First-principles data

IrSb3 in Im-3 by revPBE => enthalpy of formation -0.32 eV/atom [experiment: formation enthalpy -182 kJ/mol (powder, high-temperature direct synthesis calorimetry)]
tetragonal Nb<sub>5</sub>Ge<sub>3</sub> by BEEF-vdW => magnetic moment per atom 0.00 μB per atom
α-InCl in P213 by SCAN => enthalpy of formation -1.00 eV/atom [experiment: formation enthalpy -186.2 kJ/mol, or -0.9649 eV/atom (298.15 K)]
NiPS<sub>3</sub> in C2/m, monoclinic, r2SCAN+rVV10 optimized structure by r2SCAN0 => calculated band gap E<sub>g</sub> 4.34 eV [experiment: band gap 1.6 eV (monoclinic, approximate)]
inverse spinel MgFe<sub>2</sub>O<sub>4</sub> in Imma, orthorhombic by r2SCANh => calculated minimum vertical gap between the valence and conduction bands 2.60 eV
tetragonal USi<sub>2</sub> by OFR2 => enthalpy of formation -0.30 eV/atom [experiment: formation enthalpy -131 kJ/mol, or -0.451 eV/atom (direct-reaction calorimetry)]
berthierite (FeSb<sub>2</sub>S<sub>4</sub>) by rev-vdW-DF2 => enthalpy of formation -0.31 eV/atom [experiment: formation enthalpy -256.2 kJ/mol (298.15 K, critical compilation of equilibrium and calorimetric data)]
rock-salt SrSe in Fm-3m, cubic by r2SCAN+rVV10 => stiffness matrix element C33 111 GPa, stiffness matrix element C44 22.9 GPa, stiffness matrix element C66 22.9 GPa
bixbyite Sc<sub>2</sub>O<sub>3</sub> by optB88-vdW => isotropic modulus of rigidity 81.9 GPa, isotropic modulus of elasticity E 212 GPa, orientation-averaged Poisson's ratio 0.297, stiffness matrix element C11 273 GPa, stiffness matrix element C12 125 GPa, stiffness matrix element C13 125 GPa [experiment: shear modulus 90.52 GPa (sonic resonance), Young's modulus 228 GPa (polycrystal, 99.8% dense, ultrasonic pulse-echo), Poisson's ratio 0.288 (polycrystal, 99.8% dense, ultrasonic pulse-echo)]
calcite CaCO<sub>3</sub> in R-3c, rhombohedral by PBE0, Reuss's bound, as under hydrostatic pressure => compression modulus 76 GPa [experiment: bulk modulus 76.8 GPa (calcite)]
paraelectric SbSI by vdW-DF3-opt2 => calculated band gap E<sub>g</sub> 1.49 eV [experiment: band gap 1.89 eV (paraelectric orthorhombic Pnma, single crystal, 300 K, optical absorption spectroscopy)]
orthorhombic Ag<sub>2</sub>CrO<sub>4</sub> by r2SCANh => enthalpy of formation -1.08 eV/atom [experiment: formation enthalpy -731.5 kJ/mol, or -1.083 eV/atom (298 K, Barin's thermochemical tables)]